According to PET-MAD-S 1.6 (machine-learned potential), trigonal ordered In0.25Ga0.5Al0.25Sb [P3m1] (remark: without LO-TO splitting) has a highest zone-center phonon frequency of 316 cm-1.
According to PET-OMat-S (machine-learned potential), cubic Sc2TiAl [Fm-3m] (remark: without LO-TO splitting) has a highest zone-center phonon frequency of 270 cm-1.
At the GGA-PBEsol level, tetragonal MgAg2SnTe4 [I-4] (remark: without LO-TO splitting) shows a highest zone-center phonon frequency of 245 cm-1.
At the GGA-PBEsol level, rhombohedral ordered Mg0.8Zn0.2Se [R3m] (remark: without LO-TO splitting) shows a highest zone-center phonon frequency of 329 cm-1.
At the optB88-vdW level, rhombohedral Pb2TeBr2 [R-3m] (remark: without LO-TO splitting) shows a highest zone-center phonon frequency of 127 cm-1.
According to r²SCAN, BaSrCaFeS6 [F-43m] (remark: without LO-TO splitting) has a highest zone-center phonon frequency of 387 cm-1.
At the HSE level, monoclinic Cu2In [C2/c] (-1.2% biaxial strain in the (010) plane) (remark: without LO-TO splitting) shows a highest zone-center phonon frequency of 207 cm-1.
At the GGA-PBEsol level, Sn3Si4 [R-3m] (remark: without LO-TO splitting) shows a highest zone-center phonon frequency of 451 cm-1.
According to HSE, tetragonal BSi2As [I-42d] (-0.5% biaxial strain in the (100) plane) (remark: without LO-TO splitting) has a highest zone-center phonon frequency of 777 cm-1.
At the GGA-PBEsol level, trigonal TaVN [P31m] (remark: without LO-TO splitting) shows a highest zone-center phonon frequency of 636 cm-1.
At the HSE level, tetragonal Ti4CuAg [P4/mmm] (on the lattice of Ti4AuAg) (remark: without LO-TO splitting) shows a highest zone-center phonon frequency of 292 cm-1.
According to HSE, Cs2NaFeCl6 double perovskite (+1.5% shear strain between [001] and [110]) (remark: without LO-TO splitting) has a highest zone-center phonon frequency of 286 cm-1. Experimentally, unstrained Cs2NaFeCl6 (Fm-3m) has a highest zone-centre phonon of 299.7 cm⁻¹ (single crystal, 110 K, polarised Raman scattering).